{"formula": "Fe1 La2 Li1 O6", "sg": "No. 148", "case": "+0.75% uniaxial strain along [0001]", "xc": "HSE", "remark": "not the ground state", "net spin moment [μB per atom]": 0.30}
{"formula": "Ag1 Co3 Ru1", "sg": "No. 160", "case": "at 4 GPa", "xc": "r²SCAN", "net spin moment [μB per atom]": 1.32}
{"formula": "L10 NiFe", "case": "+6.75% shear strain between [001] and [110]", "xc": "HSE", "net spin moment [μB per atom]": 1.83, "lab value": "unstrained Fe0.5Ni0.5 (alloy, Fm-3m): saturation moment per atom 1.56 μB (single crystal, 300 K, disordered, volume magnetization)"}
{"formula": "Cd1 F6 V1", "sg": "No. 225", "case": "spins alternating (001) planes", "xc": "r²SCAN", "net spin moment [μB per atom]": 0.00}
{"formula": "Ho2CN2O2", "sg": "P-3m1", "case": "at 10 GPa", "xc": "CAM-B3LYP", "net spin moment [μB per atom]": 1.14}
{"formula": "L10 FePt", "sg": "No. 123", "xc": "WC", "net spin moment [μB per atom]": 1.60, "lab value": "net moment 1.7 μB/atom"}
{"formula": "Al1 Co1 Ru6", "sg": "No. 200", "xc": "GAM", "remark": "doubtful", "net spin moment [μB per atom]": 0.74}
{"formula": "UPd2Al3", "sg": "P6/mmm", "xc": "WC", "remark": "not the ground state", "net spin moment [μB per atom]": 0.35}